DFT results

* cubic MgIn₂O₄ (No. 227), fixed CdIn₂O₄ cell: PBEsol calculated minimum vertical band gap 1.506 eV
* ZrGeSiO6 (P2): HSE06@PBE calculated minimum vertical band gap 6.491 eV
* trigonal Sr₃CdNb₂O₉ (No. 164): HSE06@PBE calculated minimum vertical band gap 4.945 eV
* tetragonal BaCaHf₂O₆ (No. 123): HSE06@PBE calculated minimum vertical band gap 5.763 eV
* orthorhombic InB₇N₈ (No. 35), at p = 4 GPa: HSE06@PBE calculated minimum vertical band gap 4.069 eV
* orthorhombic YNbO₄ (No. 65), at p = 7.5 GPa: PBE0 calculated minimum vertical band gap 4.697 eV [experiment: YNbO4 (monoclinic fergusonite, C2/c) at ambient pressure: band gap = 4.56 eV (powder, 300 K, diffuse reflectance)]
* HfSnO4 (Cmmm), +1.2% uniaxial strain along [001]: GW (G₀W₀@PBE) calculated minimum vertical band gap 3.927 eV
* In₂Sb₂S₃Te₃, 2D sheet: SCAN calculated minimum vertical band gap 0.477 eV
* CaF2 (Fm-3m), -1.5% uniaxial strain along [110]: GW (G₀W₀@PBE) calculated minimum vertical band gap 10.84 eV [experiment: unstrained CaF2 (Fm-3m): smallest direct gap = 12.1 eV (far-UV reflectance)]
* tetragonal Ga₂Al₃P₅ (No. 119), at p = 3 GPa: BLYP+D3(BJ) calculated minimum vertical band gap 1.771 eV
* monoclinic AgPSe₂ (No. 12): PBEsol (remark: doubtful: the gap is so narrow that the bands may be crossed or inverted) calculated minimum vertical band gap 0.093 eV
* ZrHf3O8 (Pmm2): HSE06 calculated minimum vertical band gap 6.137 eV
* ZnInAlO4 (R3m): PBE0 calculated minimum vertical band gap 4.162 eV
* tetragonal SiZrO₄ (No. 119), -2.4% isotropic strain within the (001) plane: PBE0@PBE calculated minimum vertical band gap 5.820 eV
* ReO3-type ScF₃: PBE0 calculated minimum vertical band gap 9.914 eV
* cubic Al₄SbP₃ (No. 215): GW (G₀W₀@PBE) calculated minimum vertical band gap 1.164 eV
* zinc-blende ZnS (F-43m), at 2 GPa: HSE06@PBE calculated minimum vertical band gap 3.292 eV [experiment: ZnS (β, zincblende, F-43m) at ambient pressure: band gap = 3.84 eV]
* hexagonal MoSSe (No. 187): LDA calculated minimum vertical band gap 0.973 eV
* triclinic In₂Ga₄ScAlSe₁₂ (No. 1), under biaxial strain of +1.5% in the (010) plane, other dimensions fixed: PBEsol0 calculated minimum vertical band gap 1.931 eV
* Ge3Si3N8 (P3), +3% biaxial strain in the (11-20) plane: PBEsol calculated minimum vertical band gap 2.930 eV
* B1 AlN: GW (G₀W₀@PBE) calculated minimum vertical band gap 7.108 eV [experiment: AlN (F-43m): smallest direct gap = 5.93 eV (film, spectroscopic ellipsometry)]
* orthorhombic InGaN₂ (No. 26), -0.75% [010] uniaxial strain: LAK calculated minimum vertical band gap 1.252 eV [experiment: In0.5Ga0.5N (alloy, wurtzite, P63mc): band gap = 1.75 eV (film, 295 K, optical absorption)]
* gamma-InSe (R3m): HSE06+D3(BJ)-ATM calculated minimum vertical band gap 1.007 eV [experiment: smallest direct gap = 1.35 eV (rhombohedral)]
* GeSb₂SeTe₃, 2D sheet, uniaxially strained by +1% along a shortest lattice vector, transverse dimensions unchanged: LDA calculated minimum vertical band gap 0.472 eV
* m-ZrO₂, +2% [001] uniaxial strain: HSE06@PBE calculated minimum vertical band gap 5.669 eV [experiment: unstrained ZrO2 (monoclinic, P21/c): smallest direct gap = 5.3 eV (electron energy loss spectroscopy)]
* Na6Cl5I (Cmmm), +1.5% biaxial strain in the (001) plane: HSE06@PBE calculated minimum vertical band gap 5.615 eV
* monoclinic SnSiO₄ (No. 5), fixed GeSiO₄ cell: PBEsol calculated minimum vertical band gap 2.659 eV
* SnGeS2Se2 (Pm): vdW-DF-cx calculated minimum vertical band gap 0.360 eV
* SnSi5N8 (Pm), on the lattice of GeSi5N8: HSE06@PBE calculated minimum vertical band gap 4.894 eV
* WMoS₄, 2D sheet, fixed WMoSe₄ cell: PBE0@PBE calculated minimum vertical band gap 2.489 eV
* In2GaAlO6 (R3), +3% biaxial strain in the (11-20) plane: LDA calculated minimum vertical band gap 1.806 eV
* trigonal MgZn₄O₅ (No. 156), +0.5% isotropic strain within the (0001) plane: PBEsol calculated minimum vertical band gap 0.910 eV [experiment: Zn0.8Mg0.2O (alloy, Fm-3m): smallest direct gap = 4.73 eV (film, abstract says band gap)]